DFT results

crystal, space group, case, method, remark, result, measured
Ti₂O₃, -, "(11-20) film, approximately 8 Å thick", r²SCAN, -, CBM depth below vacuum 3.76 eV, -
TaRu₅, No. 15, "Ru(Ta)⁰ defect, 36-atom simulation cell", HSE, -, density of states N(E) averaged over approximately EF ± 0.4 eV 0.764 states/eV per atom, -
CuB₄O₇, No. 63, "Al(B) defect (site 2 of 2), 1 of 16 replaced", r2SCAN+D3(BJ)-ATM, -, theoretical max. energy gap near EF 4.217 eV; theoretical occupied-unoccupied gap 1.365 eV, -
Ca4PdIn, C2/c, "(100) surface, 8.5 Å film", r2SCAN+rVV10, doubtful: it includes the strain energy of another functional's geometry, E_surf 0.70 J/m2, -
Sn5Ge7, P2, -, r²SCAN, -, a 6.055 Å; length of lattice vector b 6.066 Å; c 9.555 Å, -
Ca₂AgGaN (001) surface, No. 11, thickness t = 22.1 Å, vdW-DF-C09, -, electron work function 1.41 eV, -
Nb₃Te, No. 223, "Mg(Nb) defect, 1 of 24 replaced", r²SCAN, -, density of states N(E) averaged over approximately EF ± 0.4 eV 0.532 states/eV per atom, -
Cd₄Zn₂S₃Te₃, No. 1, "Bi(Cd) defect (site 3 of 4), 1 of 8 replaced", r²SCAN, -, substitution energy 2.26 eV, -
TiV₃C₂P₂ (112̄0) surface, No. 156, thickness t = 4.6 Å, GGA-PBEsol, -, density of states N(E) averaged over approximately EF ± 0.2 eV 0.667 states/eV per atom, -
ZrTiCo2Ni2Zn2, P-4m2, -, r²SCAN, -, density of states N(E) averaged over approximately EF ± 0.4 eV 0.593 states/eV per atom, -
TiIrSi, No. 157, -, HSE, -, density of states N(E) averaged over approximately EF ± 0.4 eV 0.348 states/eV per atom, -
VNiGe (001) surface, No. 11, thickness t = 6.7 Å, r²SCAN, -, density of states N(E) averaged over approximately EF ± 0.2 eV 0.629 states/eV per atom, -
RuPt₂, No. 139, -, HISS, -, density of states N(E) averaged over approximately EF ± 0.4 eV 0.800 states/eV per atom, -
LaSe₂, No. 14, "Te(Se) defect (next to 1 Se), 1 of 16 replaced", SevenNet-0 (machine-learned potential), -, substitution energy 0.48 eV, -
ZrPdAg (110) surface, No. 107, thickness t = 9.8 Å, r2SCAN+SOC, -, density of states N(E) averaged over approximately EF ± 0.2 eV 0.574 states/eV per atom, -
TaNb₂, No. 139, -, MS-PBEl, -, density of states N(E) averaged over approximately EF ± 0.2 eV 1.462 states/eV per atom; average vF 4.675 10⁵ m/s, -
BaIn₂O₄, No. 227, "v(Ba)⁰ defect, 28-atom simulation cell", RS-DDH, doubtful, theoretical max. energy gap near EF 2.055 eV, "undoped BaIn2O4 (monoclinic, P21/c): band gap 2.8 eV (powder, diffuse reflectance)"
TiPt8, I4/mmm, "Lu substituting for Pt (next to 10 Pt and 2 Ti), 1 in 24", MS-PBEl, -, density of states N(E) averaged over approximately EF ± 0.4 eV 0.705 states/eV per atom, -
Ti3Zn2N, P4132, "(001) surface, 10.1 Å film", HISS, -, density of states N(E) averaged over approximately EF ± 0.2 eV 0.488 states/eV per atom, -
ZrPd4Zn5, P4/mmm, "(110) surface, 8.7 Å film", r2SCAN+SOC, -, density of states N(E) averaged over approximately EF ± 0.2 eV 0.490 states/eV per atom, -
RbCaCl₃ (112̄0) surface, No. 161, thickness t = 11.3 Å, HSE, -, theoretical band gap 6.10 eV, -
Bi₂In₂GaSbSe₉, No. 8, -, Hartree-Fock, doubtful: it includes the strain energy of another functional's geometry, "E_mix (ref. Bi₂In₂Sb₂Se₉ and Bi₂In₂Ga₂Se₉, both C2/m) -19.19 meV/atom", -
Ba₂MgBi₂ (100) surface, No. 36, thickness t = 5.0 Å, HSE, -, theoretical band gap 1.38 eV, -
Zr₂Ga (101̄0) surface, No. 194, thickness t = 4.2 Å, r²SCAN, -, density of states N(E) averaged over approximately EF ± 0.2 eV 1.575 states/eV per atom, -